Calculated properties

crystal & space group & system & lab value & method & remark & result \\
\hline
VAg & Pmma & - & - & GGA-PBEsol & without LO-TO splitting & highest phonon wavenumber at q = 0 (without LO–TO splitting) 230 1/cm \\
TaB4 & P63/mmc & - & - & HSE & - & B0 274 GPa \\
stannite Cu2HgGeS4 & I-42m & +0.5% biaxial strain in the (110) plane & unstrained Cu2HgGeS4 (I-42m): volume 19.84 Å³/atom (diffraction) & r²SCAN & - & V/N 20 Å^3/atom \\
AlB2-type TiB2 & P6/mmm & - & - & HSEsol & without LO-TO splitting & highest phonon wavenumber at q = 0 (without LO–TO splitting) 931 1/cm \\
Co2AlSi2 & P-3m1 & +3% biaxial strain in the (0001) plane & - & r²SCAN & - & a 4.010 Å; cell length c 4.523 Å; volumetric mass density 5.298 g/cm3; average nearest-neighbor distance ⟨dNN⟩ 2.272 Å; minimum first-shell distance around Al 2.423 Å; largest Al–ligand distance in the first coordination shell 2.423 Å \\
ZnIn2SeS3 & Cm & - & - & GGA-PBEsol & - & average electron effective mass 0.15 m_0 \\
CaTeF6 & Fm-3m & - & - & SevenNet-0 (machine-learned potential) & - & B0 58 GPa \\
Li2CdGeSe2Te2 & Fmm2 & +2% biaxial strain in the (010) plane & - & HSE & - & V/N 29 Å^3/atom \\
Cd3ZnSe3Te & Pm & -0.8% biaxial strain in the (010) plane & - & EV93 & - & calculated lowest direct band-gap energy E_dir 1.347 eV \\
Zr4Pt4PbGeSn2 & Cm & - & - & optB86b-vdW & - & hole effective mass (harmonic mean over directions) 0.412 m_0 \\
LiAuSb2 & C2/m & - & - & GGA-PBEsol & doubtful: it relaxed to a cell whose proportions differ from the given one's by over 8% & E_f -0.2 eV/atom \\
L12 TiRh3 & - & -3% uniaxial strain along [001] & unstrained TiRh3 (Pm-3m): volume 13.96 Å³/atom (diffraction) & optB88-vdW & - & V/N 14 Å^3/atom \\
ScGaAl2N4 & Cmmm & +2.4% uniaxial strain along [100], other dimensions held & - & rSCAN & - & calculated lowest direct band-gap energy E_dir 2.573 eV \\
Ca2Mg3Pd2 & C2/m & +2% biaxial strain in the (001) plane & - & r2SCAN+rVV10 & - & V/N 23 Å^3/atom \\
Heusler HfRu2Sn & - & - & - & optPBE-vdW & without LO-TO splitting & highest phonon wavenumber at q = 0 (without LO–TO splitting) 208 1/cm \\
Li7O2Cl3 & I4/mmm & at 6 GPa & - & GGA-PBEsol & - & V/N 11 Å^3/atom \\